Simulation summary

Task: estimate the r2SCAN result for InLaSe₃ (space group #11) (at the lattice parameters of YInSe₃).
Answer: computed smallest direct gap 1.913 eV

Task: estimate the HSE06 result for Al₂As₄B₃Sb (space group #160).
Answer: computed smallest direct gap 0.952 eV, directional harmonic mean hole mass ⟨1/m_h*⟩⁻¹ 0.296 mₑ, G_VRH 68.50 GPa, VRH Young's modulus 166.8 GPa, elastic modulus C11 193.9 GPa and elastic modulus C12 44.43 GPa

Task: estimate the RS-DDH result for aluminum nitride (AlN) (space group #136).
Answer: computed smallest direct gap 5.785 eV
Measurements on AlN (F-43m) find a smallest direct gap of 5.93 eV (film, spectroscopic ellipsometry).

Task: estimate the r2SCAN+D3(BJ) result for sodium tetrachloromercurate (Na₂HgCl₄) (space group #65).
Answer: computed smallest direct gap 2.928 eV